* SrCoO6I (P312): HSE06 computed E_gap 4.40 eV
* trigonal Ga2ZnAu2 (P-3m1), same cell size and shape as Pt2ZnGa2: HSE12s computed E_gap 0.00 eV
* orthorhombic Si3Se4 (Pbam), uniaxial [010] strain of -1.6%: HSE06 computed E_gap 0.00 eV
* CaMg5Se6 (C2/m), at 8 GPa: HSE06 computed E_gap 3.23 eV
* orthorhombic AgZnCaBa (Amm2): HSE06 computed E_gap 0.00 eV
* monoclinic GaAgSe2O8 (C2/m), same cell size and shape as AgAlSe2O8: HSE06 computed E_gap 3.29 eV
* MgCdO2 (Pmmn): HSE06 computed E_gap 2.50 eV
* orthorhombic Ag2S3 (Fdd2): TM computed E_gap 0.00 eV
* Ta2WCN2 (Amm2): PBEsol computed E_gap 0.00 eV
* tetragonal CuSc2Mg2 (I4/mmm), uniaxial [100] strain of -0.5%: OFR2 computed E_gap 0.00 eV
* rhombohedral PtPdF6 (R-3): HSE06 (remark: doubtful: it relaxed to a cell whose proportions differ from the given one's by over 8%) computed E_gap 0.00 eV
* pyrite-type PtN2, ε_biax = +2.4% in the (001) plane, all other strains zero: HSE06 computed E_gap 1.83 eV
* trigonal AlGa2N3 (P3m1), uniaxial [0001] strain of +3%: LDA computed E_gap 2.11 eV [measured: AlGa2N3 (alloy, P63mc): band gap = 4.09 eV (film, photoluminescence peak)]
* cubic AuLi2Ge (F-43m): PBEsol computed E_gap 0.00 eV
* orthorhombic ordered Ge0.125Si0.875 (Amm2): HISS computed E_gap 1.34 eV
* tetragonal Ca3AsFBr2 (P4/mmm): HSE06 computed E_gap 2.61 eV
* orthorhombic Rh2TaB4 (Immm), uniaxial [001] strain of -0.75%: HISS computed E_gap 0.00 eV
* monoclinic Zn4SeS2Te (Cm): r2SCAN computed E_gap 1.22 eV
* trigonal Cu3Mg3S4Te2 (P3m1), at a pressure of 1 GPa: HSE06 computed E_gap 0.00 eV
* F (Fmmm), at 2 GPa: r2SCAN+D3(BJ) (remark: doubtful) computed E_gap 3.04 eV
* monoclinic BaAs2P (C2/m): PBEsol computed E_gap 0.18 eV
* tetragonal B2GaAl2N5 (I-4m2): r2SCAN computed E_gap 3.23 eV
* corundum-type In2S3: AM05 computed E_gap 0.39 eV [measured: In2S3 (I41/amd): band gap = 2.12 eV (powder, optical characterisation)]
* trigonal GaSbNP (P3m1), same cell size and shape as GaAlNP: HSE06 computed E_gap 0.00 eV
* tetragonal NiRh5 (P4/mmm), uniaxial [001] strain of +2%, laterally clamped: HSE06 computed E_gap 0.00 eV
* orthorhombic SiS2 (Ibam), at a pressure of 6 GPa: HSE06+D3(BJ) computed E_gap 3.26 eV
* tetragonal CoZrGe2 (P4/nmm): HSE06 computed E_gap 0.00 eV
* rhombohedral Sc3YC2 (R-3m): HSE06 computed E_gap 0.00 eV
* tetragonal HfO2 (P4_2/nmc), (100) plane strained biaxially by -1.2%: PBEsol computed E_gap 4.52 eV [measured: unstrained HfO2 (monoclinic, P21/c): band gap = 5.8 eV]
* tetragonal In3Hg2Na3Te8 (P-4): LDA computed E_gap 0.42 eV
* cubic CoFeWSi (F-43m): HSE06 computed E_gap 0.00 eV
* ZrNb2C2 (R-3m): HSE03 computed E_gap 0.00 eV